First-principles data

When Ni2NbSn in Fm-3m is calculated with r²SCAN, the atomic volume is 14.5 Å3/atom. When Ni2NbSn (Fm-3m) is measured, the volume is 14.58 Å³/atom (diffraction).

We ran HSEsol on monazite-type SrSeO₄ and found that its atomic volume is 14.2 Å3/atom. When SrSeO4 (P21/c) is measured, the volume is 14.52 Å³/atom (diffraction).

We ran DFT-LDA on IrSi₃ in P6₃mc and found that its atomic volume is 15.1 Å3/atom. When it is measured, the volume is 13.57 Å³/atom (diffraction).

When Mn₂SiO₄ in Pnma is calculated with HSE06+D3 (remark: D3 may have made this false), the atomic volume is 11.4 Å3/atom. In experiments on it, the volume is 11.61 Å³/atom (diffraction).